marcasite iron disulfide | DFT (PBE) | calculated density 4.902 g/cm3 | mean nearest-neighbor separation 2.225 Å | unit-cell edge length a 4.437 Å | b 5.406 Å | c 3.388 Å | mean bond length between the S site and its 4 nearest neighbours 2.246 Å; vs experiment: density = 4.9 g/cm³ (marcasite), a = 4.447, b = 5.429, c = 3.385 Å (marcasite, single crystal, 160 K, Pnnm setting, single-crystal X-ray diffraction, on the paper's own axes)
Al<sub>2</sub>MgNbO<sub>6</sub> in R32 | DFT (r2SCAN) | calculated density 4.740 g/cm3 | mean nearest-neighbor separation 1.898 Å | unit-cell edge length a 5.072 Å | c 12.60 Å | mean bond length between the Nb site and its 3 nearest neighbours 1.963 Å
GeSiSn<sub>2</sub>Te<sub>8</sub> in Pmmm | DFT (r2SCAN) | calculated density 5.751 g/cm3 | mean nearest-neighbor separation 2.813 Å | unit-cell edge length a 4.235 Å | b 9.608 Å | c 9.643 Å | d<sub>avg</sub> (Te site to first-shell neighbours) 2.919 Å
Pb3HfTi2Se9 in Cmmm | DFT (r2SCAN) | calculated density 6.621 g/cm3 | mean nearest-neighbor separation 2.605 Å | unit-cell edge length a 7.215 Å | b 22.29 Å | c 5.011 Å | mean bond length between the Se site and its 2 nearest neighbours 2.568 Å
B3 aluminum phosphide, biaxial ε<sub>∥</sub> = -1.2%, (110) plane | DFT (PBE) | calculated density 2.337 g/cm3 | mean nearest-neighbor separation 2.368 Å | shortest Al–neighbor distance in the first coordination shell 2.368 Å | longest Al–X distance (X = first-shell neighbor) 2.380 Å | lattice strain Δd/d<sub>0</sub> of the (110) planes 0.777 %; vs experiment: unstrained AlP (F-43m): density = 2.424 g/cm³
Cs<sub>2</sub>CuK<sub>3</sub>O<sub>2</sub>Te in P-4m2 | DFT (r2SCAN) | calculated density 3.396 g/cm3 | mean nearest-neighbor separation 2.593 Å | unit-cell edge length a 5.766 Å | c 8.917 Å | mean bond length between the Cu site and its 2 nearest neighbours 1.799 Å
HfTiSi2O8 in I-4m2 | DFT (PBE) | calculated density 5.409 g/cm3 | mean nearest-neighbor separation 1.710 Å | unit-cell edge length a 6.501 Å | c 5.964 Å | mean bond length between the Ti site and its 8 nearest neighbours 2.138 Å
CsCl-type iron monosilicide | DFT (PBEsol) | calculated density 6.849 g/cm3 | mean nearest-neighbor separation 2.364 Å | unit-cell edge length a 2.730 Å | mean bond length between the Fe site and its 8 nearest neighbours 2.364 Å; vs experiment: FeSi (FeSi type, P213): density = 6.171 g/cm³ (X-ray); FeSi (Pm-3m): a = 2.77 Å (film, X-ray diffraction)
HfO<sub>6</sub>Pb<sub>4</sub> in R-3c | DFT (PBE) | calculated density 9.804 g/cm3 | mean nearest-neighbor separation 2.281 Å | unit-cell edge length a 10.26 Å | c 12.29 Å | d<sub>avg</sub> (Pb site to first-shell neighbours) 2.770 Å
MgPb<sub>4</sub>Se<sub>2</sub>Te<sub>3</sub> in I-4m2 | DFT (PBEsol) | calculated density 6.032 g/cm3 | mean nearest-neighbor separation 2.928 Å | unit-cell edge length a 5.129 Å | c 29.18 Å | mean bond length between the Pb site and its 4 nearest neighbours 3.078 Å
MgS<sub>2</sub>Sn in P4mm | rev-vdW-DF2 | calculated density 3.521 g/cm3 | mean nearest-neighbor separation 2.552 Å | unit-cell edge length a 4.908 Å | c 4.055 Å | mean bond length between the S site and its 4 nearest neighbours 2.634 Å
Co<sub>3</sub>GePtSi<sub>3</sub> in Pm | DFT (PBEsol) | calculated density 8.723 g/cm3 | mean nearest-neighbor separation 2.301 Å | unit-cell edge length a 5.258 Å | b 3.216 Å | c 5.952 Å | angle β between the conventional lattice vectors a and c 90.35 deg